Calculated properties

Formula  Space group  Case  Theory  Remark  Result  expt.
K2CdZnBi2  P-6m2  (11-20) surface, 4.8 Å film  r²SCAN  -  calculated direct band gap 1.289 eV  -
titania (TiO2)  P6_222  -  CHGNet 0.3.0 (machine-learned potential)  -  mean atomic volume 20.2 Å3/atom  TiO2 (P42/mnm): volume 10.41 Å³/atom (diffraction)
Ca2FeO3Cl  P4/nmm  nanosheet, thickness 1 layer  optB88-vdW  -  work function Φ 4.99 eV  -
TiNiCuZn  P4mm  -  GGA-PBEsol  -  mean density of states in a window of roughly ±0.4 eV centred on EF 0.753 states/eV per atom  -
ordered Hf0.5Zr0.5O2  Pmmn  (010) slab, 7.2 Å thick layer  GGA-PBEsol  -  γ_surf 1.12 J m⁻²  -
GaB3P4  P-43m  -  LDA  doubtful: it includes the strain energy of another functional's geometry  ΔEf -0.23 eV/atom  -
GeSb2STe3  R3m  sheet, 1 layer  HSE06  doubtful  electron affinity 4.53 eV  -
HfSnGe2O8  C2  H_i^× center, 24-atom cell, μi = μi(pure element)  r²SCAN  -  defect formation energy 2.12 eV  -